DFT results

Calculations on PdCl2 (space group #148) with r2SCAN+rVV10 yield a V/N of 25.7 Å³/atom. Experiment gives PdCl2 (Pnnm) a volume of 23.33 Å³/atom (diffraction). Calculations on PuV2O7 (space group #36) with r2SCAN meta-GGA yield a V/N of 11.9 Å³/atom.